First-principles data

formula  space group  case  theory  remark  result  observed
Cs2PdC2  P-3m1, No. 164  -  DFT-PBEsol  -  cell volume per atom 28.2 Å³ per atom  volume = 29.02 Å³/atom (diffraction)
ZrTaS3Te  P3m1, No. 156  -  PBE+D3(BJ)  -  cell volume per atom 21.3 Å³ per atom  -
Pb3S2Se  I4/mmm, No. 139  +1% biaxial strain in the (001) plane  DFT-PBEsol  -  cell volume per atom 27.1 Å³ per atom  -
ordered Si0.5Ge0.3Sn0.2  R3m, No. 160  -0.75% biaxial strain in the (0001) plane  DFT-PBE  -  cell volume per atom 23.9 Å³ per atom  -
GaTe  -  sheet, +1% biaxial strain in its plane  DFT-r2SCAN  -  VBM depth below vacuum 5.47 eV  -
ScNbN2Br2  -  two-dimensional crystal  DFT-PBE  doubtful: it includes the strain energy of another functional's geometry  ΔEf -1.42 eV per atom  -
TiTaO4  P-421m, No. 113  -1.5% biaxial strain in the (001) plane  MACE-MPA-0 (machine-learned potential)  -  cell volume per atom 11.3 Å³ per atom  -
W6Cr7  R-3m, No. 166  +0.75% biaxial strain in the (0001) plane  DFT-PBE  -  cell volume per atom 13.9 Å³ per atom  -
ordered InSe0.5S0.5  R3m, No. 160  +2.25% shear strain between [1-100] and [0001]  SevenNet-l3i5+D3(BJ) (machine-learned potential)  -  lowest Γ-point phonon frequency excluding acoustic modes (imaginary reported as negative) 33.76 cm⁻¹  -
Bi2Sb4Se3Te6  -  two-dimensional crystal  DFT-PBE  -  length of lattice vector a 4.256 Å; b 22.16 Å; average nearest-neighbour interatomic distance 3.005 Å; thickness excluding van der Waals radii 7.235 Å; minimum first-shell coordination distance d_min of Se 3.044 Å; longest Se–neighbour distance in the first coordination sphere 3.090 Å  -
wurtzite GaN  P63mc, No. 186  -  PW91  -  theoretical smallest direct gap 1.727 eV  band gap = 3.4 eV (bulk)
PbCaTi2O6  R3m  -  DFT-PBE  -  theoretical smallest direct gap 2.514 eV  -